Computed values

Compound	Symmetry	Case	Functional	Remark	Result	expt.
wurtzite CdO	P63mc	+2% biaxial strain in the (0001) plane	WC	without LO-TO splitting	highest Γ-point phonon frequency 395 cm-1	unstrained CdO (rocksalt, Fm-3m): highest zone-centre phonon = 262 cm⁻¹ (infrared measurements)
HfTiO4	I41/amd	-	DFT (PBEsol)	-	calculated density 6.713 g cm⁻³; average nearest-neighbor distance 1.845 Å; a-axis length 6.737 Å; cell parameter along the c axis 6.330 Å; ⟨d⟩ from the Ti site to its 4 NNs 1.796 Å	HfTiO4 (Pbcn): density = 7.21 g/cm³
TiMoCoPt	F-43m	-	PET-OMat-S (machine-learned potential)	not the ground state	V/N 14 Å³ per atom	-
θ-TaN	P-6m2	-0.5% biaxial strain in the (0001) plane	DFT (PBE)	-	density of states within about 0.2 eV of the Fermi energy 0.033 states/eV per atom; strain energy 1.548 meV atom⁻¹; average of the two in-plane principal stresses (tension taken as positive) -4.013 GPa	-
Cu6SbSn	#25	-	PET-OMAD-S (machine-learned potential)	-	ΔEf 0.0 eV atom⁻¹	-
CPb3	#6	-	DFT (PBEsol)	-	V/N 29 Å³ per atom	-
yttrium nickel borocarbide	#139	-2% uniaxial strain parallel to [001]	MACE-MPA-0 (machine-learned potential)	-	V/N 11 Å³ per atom	-
C3Si5	#8	-	optB88-vdW	-	density of states within about 0.2 eV of the Fermi energy 0.100 states/eV per atom	-
AgCu5Pt2	#65	+1.5% biaxial (010) strain at constant perpendicular cell length	DFT-LDA	doubtful	density of states within about 0.2 eV of the Fermi energy 0.382 states/eV per atom	-
O6PbSrZr2	#25	-	DFT (PBE)	-	V/N 15 Å³ per atom	-
CdMnTe2	P4/mmm	-	DFT (PBE)	not the ground state	calculated density 6.554 g cm⁻³; average nearest-neighbor distance 2.982 Å; a-axis length 4.218 Å; cell parameter along the c axis 6.018 Å; minimum pair distance r_min around Cd sites 2.982 Å	-
Ce2O6Sn	#164	-	DFT (PBEsol)	doubtful	average electron effective mass 2.33 m0	-
MnNi2Si6Zr3	#71	-	DFT (PBE)	-	ΔEf -0.7 eV atom⁻¹	-
ordered Cd1.5Mg1.5P2	#111	-	DFT (PBE)	-	ΔEf -0.2 eV atom⁻¹	-
Ba2O6PbZr	#225	-3% biaxial (001) strain at constant perpendicular cell length	PET-OMat-S (machine-learned potential)	-	strain energy 29.57 meV atom⁻¹; average of the two in-plane principal stresses (tension taken as positive) -11.01 GPa	-
MgB2H8	P-3m1	-	PBEsol+D3(BJ)	-	calculated band gap 4.6 eV	-
O6Pb2SSe	#6	+2% biaxial strain parallel to (010)	SevenNet-0 (machine-learned potential)	-	V/N 17 Å³ per atom	-
rhombohedral AgBiSe2	R-3m	-	PBE0	-	calculated band gap 1.1 eV	AgBiSe2 (P-3m1): band gap = 0.6 eV (at an unstated temperature)
zinc-blende CdTe	F-43m	+1.2% biaxial strain in the (001) plane	bond-order (force field)	-	strain energy 1.447 meV atom⁻¹; average of the two in-plane principal stresses (tension taken as positive) 0.562 GPa	-
Ba2O6TaTi	#123	+2% biaxial (001) strain at constant perpendicular cell length	DFT (PBE)	-	average nearest-neighbor distance 2.211 Å; minimum first-shell coordination distance d_min of Ta 2.010 Å; longest Ta–neighbour distance in the first coordination sphere 2.080 Å	-
zinc-blende gallium(III) nitride	#216	-	GW (G0W0@PBEsol)	-	calculated band gap 2.9 eV	band gap = 3.3 eV (zincblende, 0 K, direct)
Hf2TiVO8	Cm	+1.2% biaxial strain in the (001) plane	MACE-MPA-0+D3(BJ) (machine-learned potential)	-	strain energy 2.809 meV atom⁻¹; average of the two in-plane principal stresses (tension taken as positive) 2.730 GPa	-
O6PbSr2Ti	#123	-	HSE06 hybrid DFT	-	calculated band gap 2.6 eV	-
CuAu-ordered In0.5Ga0.5Sb	-	-	PBE+D3(BJ)	-	lowest optical phonon frequency at Γ (imaginary shown as negative) 38.34 cm-1	-
dimolybdenum nitride	#166	-	rev-vdW-DF2	-	V/N 12 Å³ per atom	Mo2N (I41/amd): volume = 11.76 Å³/atom (diffraction)
CN2NbTa2	#8	Cm ordering, 56% unlike pairs	optB88-vdW	doubtful: it includes the strain energy of another functional's geometry	total-energy difference E − E(ordered Pm) -1.403 meV atom⁻¹	-
Fe5Pt3Ni4	Pm	-	DFT (PBEsol)	-	minimum first-shell coordination distance d_min of Fe 2.510 Å; longest Fe–neighbour distance in the first coordination sphere 2.689 Å	-
PbSe2Ta	#187	-1% uniaxial strain parallel to [11-20]	DFT-LDA	-	density of states within about 0.2 eV of the Fermi energy 0.403 states/eV per atom; mean magnitude of the group velocity on the Fermi surface 5.125 10⁵ m/s; strain energy 0.892 meV atom⁻¹; stress along the uniaxial loading direction (positive for tension) -1.260 GPa	-
disodium oxide	#224	-	optB88-vdW	-	V/N 21 Å³ per atom	Na2O (Fm-3m): volume = 14.25 Å³/atom (diffraction)
fluorite calcium difluoride	-	-	PBE0@PBE	-	calculated band gap 10.3 eV	band gap = 12.0 eV
rock-salt PbSe	Fm-3m	at 4 GPa	GW (G0W0@PBE)	-	calculated minimum direct band gap 0.487 eV	PbSe (rocksalt, Fm-3m) at ambient pressure: smallest direct gap = 0.29 eV (300 K, direct)
Cu2GaZn	#123	-	r2SCAN meta-GGA	-	density of states within about 0.2 eV of the Fermi energy 0.236 states/eV per atom; mean magnitude of the group velocity on the Fermi surface 12.07 10⁵ m/s	-